compound; symmetry; observed; method; cell volume per atom [Å3/atom]
KPbBrF2; Cmcm; -; r²SCAN; 22.6
YSc₂Fe; P4/mmm; -; r²SCAN; 22.7
GdCuSnSe₂S; Cmcm; -; r²SCAN; 23.0
ZrTi2Ga5; I4/mmm; -; r²SCAN; 16.2
MgAg2Ga2; C2/m; -; r²SCAN; 17.6
rock-salt cesium iodide; -; CsI (Pm-3m): volume 47.62 Å³/atom (diffraction); r2SCAN+rVV10; 56.5
InZr2Te4; P2/m; -; r2SCAN+rVV10; 33.0
Ta4GeC2N; P-6m2; -; r²SCAN; 12.6
SrEuCdO2Cl2; Cm; -; r²SCAN; 21.4
LiCmCl₄; I4₁/a; -; r²SCAN; 23.6
Ca₃Si₅; Fdd2; -; r²SCAN; 22.4
Ba₅Zn₃; P4/mmm; -; r2SCAN+rVV10; 40.0